{"compound": "monoclinic CaO8P2Th", "space_group": "P21, No. 4", "method": "r²SCAN", "compression modulus [GPa]": 107}
{"compound": "hexagonal Be3N3Sc", "space_group": "P63/mmc, No. 194", "method": "HSE06", "calculated VBM–CBM gap [eV]": 2.45}
{"compound": "monoclinic GeHf2SiZn2", "space_group": "C2/m, No. 12", "method": "r²SCAN", "compression modulus [GPa]": 126}
{"compound": "Lu3GeV7WO24", "space_group": "P1", "method": "HSE06", "V/N [Å³/atom]": 11.7}
{"compound": "Al3SbTe2Se", "space_group": "Pca21", "method": "HSE06", "calculated minimum vertical gap between the valence and conduction bands [eV]": 2.51, "calculated band gap including spin-orbit coupling [eV]": 2.28}
{"compound": "orthorhombic C3HfTa2", "space_group": "Immm, No. 71", "system": "neutral hafnium vacancy defect (v_Hf)", "method": "r²SCAN with the RPA's correction", "RPA-corrected vacancy formation energy of the least electronegative element [eV]": 5.79}
{"compound": "orthorhombic O8P2V3", "space_group": "Cmce, No. 64", "method": "r²SCAN+U", "formation energy per atom [eV/atom]": -2.44}
{"compound": "BaSrSi3O8", "space_group": "P21/c", "method": "r²SCAN", "V/N [Å³/atom]": 15.2}
{"compound": "triclinic AuCa6Ga18La5O6S36", "space_group": "P1, No. 1", "method": "HSE06", "calculated VBM–CBM gap [eV]": 1.85}
{"compound": "α-HgI2", "space_group": "P42/nmc", "system": "(001) surface", "method": "r²SCAN+rVV10", "surface energy per unit area [J m⁻²]": 0.12}
{"compound": "orthorhombic KN2Ta", "space_group": "Pna21, No. 33", "method": "r²SCAN", "mass per unit volume [g/cm3]": 5.56, "energy above the convex hull of competing phases [meV/atom]": -244, "cohesive energy per atom [eV/atom]": 5.72}
{"compound": "orthorhombic AuGaTe2", "space_group": "Pmc21, No. 26", "method": "HSE06", "V/N [Å³/atom]": 30.1}
{"compound": "rhombohedral Mn4O24P6Sr", "space_group": "R-3, No. 148", "system": "element: O", "method": "r²SCAN+U", "surface oxygen vacancy formation energy [eV]": -0.63}
{"compound": "tetragonal B5Be2Cu5Te12", "space_group": "I-4, No. 82", "method": "HSE06", "calculated minimum vertical gap between the valence and conduction bands [eV]": 1.96}
{"compound": "monoclinic In6Se7", "space_group": "P21/m, No. 11", "system": "(001) face", "method": "r²SCAN+rVV10", "surface energy per unit area [J m⁻²]": 0.34}
{"compound": "trigonal As6O25Si5", "space_group": "P-31c, No. 163", "system": "neutral oxygen vacancy defect (v_O), O-rich chemical potentials", "method": "r²SCAN", "defect formation enthalpy ΔHf [eV]": 1.89}
{"compound": "orthorhombic Mg2O5Sc2", "space_group": "Pbam, No. 55", "system": "interstitial hydrogen atom (H_i)", "method": "r²SCAN, against HSE06's band edges", "remark": "with a trapped carrier that spread in a larger cell", "donor transition level below the conduction band minimum [eV]": 0.22, "acceptor ionization energy ΔEA from the valence band edge [eV]": 3.73, "min(ET − EV, EC − ET) for the deepest defect level [eV]": 0.22}
{"compound": "hexagonal AsHgK", "space_group": "P63/mmc, No. 194", "measured": "volume = 29.24 Å³/atom (diffraction)", "method": "r²SCAN+rVV10", "V/N [Å³/atom]": 29.0}
{"compound": "monoclinic F2O9Pb2Ti4", "space_group": "C2/m, No. 12", "method": "r²SCAN", "modulus of elasticity in shear [GPa]": 61, "tensile modulus [GPa]": 157}
{"compound": "Pt2InGa", "space_group": "Pmmn", "method": "r²SCAN", "mass per unit volume [g/cm3]": 12.99, "energy above the convex hull of competing phases [meV/atom]": -16, "cohesive energy per atom [eV/atom]": 4.83, "electronic density of states at the Fermi level N(EF) [per eV per atom]": 0.27}
{"compound": "hexagonal Ba3CrN3", "space_group": "P63/m, No. 176", "method": "r²SCAN", "compression modulus [GPa]": 34}
{"compound": "triclinic Ba4N4V", "space_group": "P-1, No. 2", "method": "HSE06", "calculated VBM–CBM gap [eV]": 0.37}
{"compound": "tetragonal As2Se4Si", "space_group": "P42/m, No. 84", "method": "HSE06", "calculated VBM–CBM gap [eV]": 2.21}
{"compound": "trigonal Ag21Cd12Cs4", "space_group": "P-3, No. 147", "method": "r²SCAN+rVV10", "remark": "the magnetic order is undecided", "net magnetization [μ_B/atom]": 0.02}
{"compound": "low quartz (O2Si)", "measured": "O2Si (amorphous): electron mass = 0.5 m_e (film, tunnelling effective mass, thermally grown thin oxide, Fowler-Nordheim tunnelling)", "method": "r²SCAN", "DOS effective mass of electrons mde [m_e]": 0.50, "hole density-of-states effective mass [m_e]": 11.70, "smallest vertical gap to the next band up among states near the conduction band edge [eV]": 3.34, "lightest principal electron mass [m_e]": 0.50, "m*e along the heaviest axis [m_e]": 0.51, "energy separation between the CBM and the opposite-spin conduction band edge [eV]": 0.00}
{"compound": "monoclinic F16Ge3MoO2Te3", "space_group": "C2, No. 5", "method": "r²SCAN", "r2SCAN high-frequency relative permittivity": 3.17}
{"compound": "monoclinic As3GaO9", "space_group": "Cc, No. 9", "method": "r²SCAN", "net magnetization [μ_B/atom]": 0.00}
{"compound": "monoclinic N24Re10Ta5Ti", "space_group": "C2, No. 5", "method": "r²SCAN", "remark": "the magnetic order is undecided", "net magnetization [μ_B/atom]": 0.04}
{"compound": "monoclinic Al7Ba16S40Sb7SnTi", "space_group": "Cm, No. 8", "method": "HSEsol", "formation energy per atom [eV/atom]": -1.59}
{"compound": "Hf12TlInGe4C6", "space_group": "P-6", "method": "r²SCAN", "V/N [Å³/atom]": 16.5}
{"compound": "orthorhombic Ca4Ga", "space_group": "Pbcm, No. 57", "method": "r²SCAN", "V/N [Å³/atom]": 36.2}
{"compound": "SbAsO4", "space_group": "P21/m", "measured": "volume = 14.65 Å³/atom (diffraction)", "method": "r²SCAN", "V/N [Å³/atom]": 15.3}